Calculated properties

Calculations on trigonal Sn2GeSeTe2 in P-3m1, #164 with BLYP yield a lowest optical phonon at the zone centre (negative if imaginary) of -80.36 cm⁻¹. Calculations on Co3InSnS2 in R-3m (+2.25% shear strain between [11-20] and [0001]) with PBE+U (remark: doubtful: the gap is so narrow that the bands may be crossed or inverted) yield a theoretical smallest direct gap of 0.144 eV. In the lab, InP (P63mc) shows a band gap of 1.42 eV (nanostructure, 300 K, photoluminescence). Calculations on wurtzite InP in P63mc, #186 with WC yield a theoretical smallest direct gap of 0.622 eV. With GGA-PBEsol, we obtain for monoclinic ScIn3N4 in Cm, #8 (+1.6% biaxial strain in the (001) plane) (remark: doubtful) a hole mass (harmonic mean over directions) of 0.334 m_e. Calculations on rhombohedral LiF2H in R-3m, #166 (-1% biaxial strain in the (0001) plane) with revPBE+D3(BJ) yield a volume of 9 Å³ per atom. With WC, we obtain for orthorhombic MnFePtNi in Pmmm, #47 (+0.8% biaxial strain in the (010) plane) a density of states within about 0.2 eV of the Fermi level of 1.114 states/eV per atom, a mean Fermi velocity of 2.870 10⁵ m/s, a spin polarisation near the Fermi level of -37.06 % and a largest spin moment on one atom of 3.260 μB. Measurements on Li (Im-3m) find a volume of 21.61 Å³/atom (293 K, diffraction). Calculations on bcc Li with GGA-PBEsol yield a volume of 20 Å³ per atom. Calculations on orthorhombic HgInSnO4 in Pmc21, #26 with GGA-PBEsol yield a density of 8.618 g/cm³, a mean distance to the nearest neighbour of 2.154 Å, a lattice constant a of 3.278 Å, a lattice constant b of 10.63 Å, a lattice constant c of 5.506 Å and a mean distance from the Hg site to its 5 nearest neighbours of 2.501 Å. Calculations on Mo3AgS3 in P63/m with PET-MAD-S 1.6 (machine-learned potential) yield a volume of 18 Å³ per atom. Calculations on a freestanding sheet of WReS4 (+2% biaxial strain in its plane) with GGA-PBE yield a work function of 4.2 eV. With HSE06@PBE, we obtain for γ-Ge3N4 in Fd-3m, #227 a theoretical band gap of 3.1 eV. With PET-OMat-S (machine-learned potential), we obtain for ScAgSn2O6 in I-42m a volume of 13 Å³ per atom. With SevenNet-0 (machine-learned potential), we obtain for hexagonal CaHgOS in P63mc, #186 (-0.8% biaxial strain in the (0001) plane) a volume of 20 Å³ per atom. With GGA-PBE, we obtain for orthorhombic MnPtNi2 in Pmmm, #47 a density of states within about 0.2 eV of the Fermi level of 1.237 states/eV per atom, a mean Fermi velocity of 2.265 10⁵ m/s, a spin polarisation near the Fermi level of -15.33 % and a largest spin moment on one atom of 3.456 μB. With GGA-PBE, we obtain for monoclinic In3PAsSb in Cm, #8 a volume of 31 Å³ per atom. Calculations on trigonal HgCdSTe in P3m1, #156 with MACE-MPA-0 (machine-learned potential) yield a shear modulus (Hill average) of 13.26 GPa, a Young's modulus (Hill average) of 35.72 GPa, an elastic constant C11 of 56.65 GPa, an elastic constant C12 of 31.38 GPa, an elastic constant C13 of 27.05 GPa and an elastic constant C33 of 65.53 GPa. Calculations on monoclinic Ta3W4Ag in Pm, #6 (at 15 GPa) with WC yield a density of states within about 0.2 eV of the Fermi level of 0.676 states/eV per atom. Calculations on Rb2SrBaBr6 in P21/c with r2SCANh yield a theoretical smallest direct gap of 5.673 eV. Calculations on cubic PbSrTiZrO6 in F-43m, #216 with GGA-PBEsol yield a density of 6.770 g/cm³, a mean distance to the nearest neighbour of 2.141 Å, a lattice constant a of 8.041 Å and a mean distance from the Pb site to its 12 nearest neighbours of 2.843 Å. With LDA, we obtain for B2AlN3 in P3m1 a volume of 7 Å³ per atom. With GGA-PBE, we obtain for HgZnSe2 in P3m1 (+2% uniaxial strain along [0001]) a volume of 28 Å³ per atom. With PET-OMat-S (machine-learned potential), we obtain for triclinic SbAsV2O8 in P1, #1 (remark: without LO-TO splitting) a top optical phonon of 876 cm⁻¹. With GW (G₀W₀@PBE), we obtain for cubic Mg3CTe in Pm-3m, #221 (+2.4% biaxial strain in the (001) plane) a theoretical band gap of 1.0 eV. Calculations on WMoS2Se2 in P-6m2 (+3.6% biaxial strain in the (0001) plane) with rev-vdW-DF2 yield an energy relative to the unstrained cell of 36.89 meV/atom and a mean in-plane stress, positive in tension of 7.906 GPa. Calculations on a sheet of InSbSeTe2 (on the lattice of BiSbSeTe2) with r²SCAN (remark: doubtful) yield an ionization potential of 5.7 eV. With MS2, we obtain for tetragonal LiMg6GaO8 in P4/mmm, #123 (-2% uniaxial strain along [110]) a mean electron mass of 0.43 electron masses. Calculations on tetragonal TaIrAl2 in I-4m2, #119 (+1.2% uniaxial strain along [110]) with GGA-PBEsol yield a mean transverse strain of -0.323 %. With PET-OMat-S (machine-learned potential), we obtain for WMoS4 in P-3m1 (remark: doubtful: it includes the strain energy of another functional's geometry) an energy of formation of -0.8 eV per atom. With GGA-PBE, we obtain for rhombohedral Hf2Ti3N5 in R-3m, #166 (+1% biaxial strain in the (0001) plane) a density of states within about 0.2 eV of the Fermi level of 0.397 states/eV per atom, an energy relative to the unstrained cell of 3.062 meV/atom and a mean in-plane stress, positive in tension of 4.835 GPa. With GGA-PBE, we obtain for hexagonal AgInPCl in P-6m2, #187 a density of states within about 0.2 eV of the Fermi level of 0.514 states/eV per atom and a mean Fermi velocity of 5.295 10⁵ m/s. With r²SCAN, we obtain for orthorhombic WRu3O8 in Pmmm, #47 (-0.5% biaxial strain in the (001) plane) a longest distance from Ru to its first shell of neighbours of 2.008 Å and a strain normal to the (001) plane of 0.274 %. With PBE+D3(BJ), we obtain for hexagonal PbHgSe2 in P-6m2, #187 a volume of 34 Å³ per atom.